Formula & Symmetry & System & Theory & Remark & Calculated band gap [eV] & measured \\
\hline
GaAg₂Y₃ & P4/mmm & - & HSE12s & - & 0.00 & - \\
ScSbNi2O6 & R3 & -1% biaxial strain in the (11-20) plane & r2SCAN+rVV10 & not the ground state & 2.34 & - \\
CH₄ (methane) & I-43m & - & DD-r2SCANH & - & 12.80 & - \\
Ag₆Ca₃SrGe₂ & R3m & - & r2SCAN+SOC & - & 0.00 & - \\
CuNbHf & P4/nmm & - & HSE12 & - & 0.00 & - \\
body-centered tetragonal zinc oxide & - & - & HSE & - & 2.50 & ZnO (wurtzite, P63mc): band gap = 3.37 eV (bulk) \\
Mg2LaCu2 & I4/mmm & - & HSE03 & - & 0.00 & - \\
galena (PbS) & Fm-3m & - & mTASK & - & 1.45 & band gap = 0.4 eV (galena) \\
Sb2S2Se & R-3m & -2.25% biaxial strain in the (0001) plane & PBE0-1/3 & - & 1.89 & Sb2S2Se (alloy, Pnma): band gap = 1.42 eV (film, optical transmission) \\
Ti2InN & R3m & - & MVS & - & 0.00 & Ti2InN (Cr2AlC type, P63/mmc): band gap = 0 eV (a metal, no gap) \\
ZnIn₂Zr₃ & P4/mmm & - & HSE & - & 0.00 & - \\
SnAg₂BeTe₃Se & P1 & - & r²SCAN & - & 0.69 & - \\
Sr₃BaO₄ & Pm-3m & -1% biaxial strain in the (001) plane & r²SCAN & - & 2.83 & - \\
Cs₆OS₂ & P-3m1 & - & optPBE-vdW & - & 1.95 & - \\
Zn₂Pb₃Se₅ & R3m & +1% biaxial strain in the (0001) plane & HSE & - & 1.27 & - \\
GeSi5C2 & Amm2 & on the lattice of SnSi5C2 & HSE & - & 0.00 & - \\
SnAu₂MgCa & I-4m2 & - & HISS & - & 0.00 & - \\
SnTaTiSe₆ & P3m1 & - & DFT-LDA & - & 0.00 & - \\
GaIn₂Sc₃ & P4/mmm & - & HSE & - & 0.00 & - \\
CaSeO₄ (calcium selenate) & I4₁/a & - & DD-r2SCANH & - & 7.32 & - \\
Ni₂Sc₂Ge & Immm & +3% biaxial strain in the (010) plane, other dimensions held & HSE & - & 0.00 & - \\
Mn₂Sr₂OTe₂F₂ & I4/mmm & on the lattice of Sr2Mn2OSe2F2 & HSE & - & 2.04 & - \\
K2NbSbO6 & Fm-3m & on the lattice of K2NbBiO6 & GGA-PBEsol & - & 1.49 & - \\
Pb₃Cl₃IBr₂ & R3 & - & DFT-LDA & - & 2.23 & - \\
Ga₄P₃N & R3m & - & DFT-LDA & - & 0.00 & - \\
InLuK₂O₄ & P2/m & - & HSE & - & 4.14 & - \\
NiSrSi & P4/nmm & - & HSE & - & 0.00 & - \\
MnS₂ (manganese disulfide) & P-3m1 & - & HSE & - & 0.24 & MnS2 (Pa-3): band gap = 2.0 eV (approximate value quoted from Zhou et al.) \\
KScSTe & R3m & - & CAM-B3LYP & - & 4.23 & - \\
In₃B₂NAs₄ & R3m & - & HSE & - & 0.00 & - \\
GeTe₂ (germanium ditelluride) & P2₁/c & on the lattice of SiTe2 & HSEsol+SOC & - & 0.24 & GeTe2 (phase not stated): optical gap = 0.82 eV (film, annealed at 100 °C, partly crystallised, Tauc plot) \\
Cu₂CoSiSe₄ & I-42m & - & PBEsol+SOC & not the ground state & 0.00 & - \\